Computed values

In the lab, Zr2Ni (I4/mcm) shows a formation enthalpy of -112 kJ/mol (powder, calorimetry). With rVV10, we obtain for C16 Zr2Ni a formation energy of -0.34 eV per atom.
Calculations on Re3N (P-6m2) with optB88-vdW yield a formation energy of -0.17 eV per atom.
With r2SCAN, we obtain for HgPbF6 (R-3) a formation energy of -1.90 eV per atom.
Calculations on Fr2Cd2BrCl5 (Amm2) with HSE06 yield a formation energy of -1.59 eV per atom.
Calculations on Ta2Mn3Si (R-3m) with PBEsol yield a formation energy of -0.49 eV per atom.
With MACE-MPA-0 (machine-learned potential), we obtain for HfPtAg2 (I4/mmm) a formation energy of -0.40 eV per atom.
Calculations on Sr6Si2N (Fm-3m) with PBEsol yield a formation energy of -0.39 eV per atom.
With LDA, we obtain for Y7ScO4 (C2) (remark: doubtful: it includes the strain energy of another functional's geometry) a formation energy of -2.19 eV per atom.
Calculations on Cu2CdSnS2Se2 (Fmm2) with LDA (remark: doubtful: it includes the strain energy of another functional's geometry) yield a formation energy of -0.40 eV per atom.
Calculations on PtAl7 (Fm-3m) with r2SCAN+SOC yield a formation energy of -0.25 eV per atom.
With TPSS, we obtain for Mg2HgZnS4 (P3m1) (remark: doubtful: it includes the strain energy of another functional's geometry) a formation energy of -0.95 eV per atom.
Calculations on Ti2Ni2GeSi (R3m) with r2SCAN yield a formation energy of -0.79 eV per atom.
Calculations on CsLiZrF6 (P312) with HSE06 yield a formation energy of -3.57 eV per atom.
With r2SCAN, we obtain for SrMgAu2Zn2 (P-3m1) a formation energy of -0.56 eV per atom.
With r2SCAN+SOC, we obtain for ZrTiCu (I4mm) a formation energy of -0.12 eV per atom.
Calculations on Ba2CuO3 (Immm) with HSE06 yield a formation energy of -1.94 eV per atom.
With LDA, we obtain for Ni2Ga2Pb (P-3m1) a formation energy of -0.13 eV per atom.
With r2SCAN, we obtain for ZrNb3Ti4Ge4 (Amm2) a formation energy of -0.63 eV per atom.
With mBEEF, we obtain for CsNa4CuO2Se (P4/mmm) a formation energy of -1.13 eV per atom.
With LDA, we obtain for Fe3CuNi2Ge2 (Fmmm) (remark: doubtful: it includes the strain energy of another functional's geometry) a formation energy of -0.15 eV per atom.
With HSE06, we obtain for In4GaAsBi4 (R3m) (remark: doubtful: it includes the strain energy of another functional's geometry) a formation energy of -0.09 eV per atom.
Calculations on TiWC (P31m) with LDA yield a formation energy of -0.55 eV per atom.
With r2SCAN+rVV10, we obtain for IrPdMg2 (Fm-3m) a formation energy of -0.53 eV per atom.
Calculations on V2Sn3S7Se3 (P3m1) with r2SCAN+D3(BJ) yield a formation energy of -0.68 eV per atom.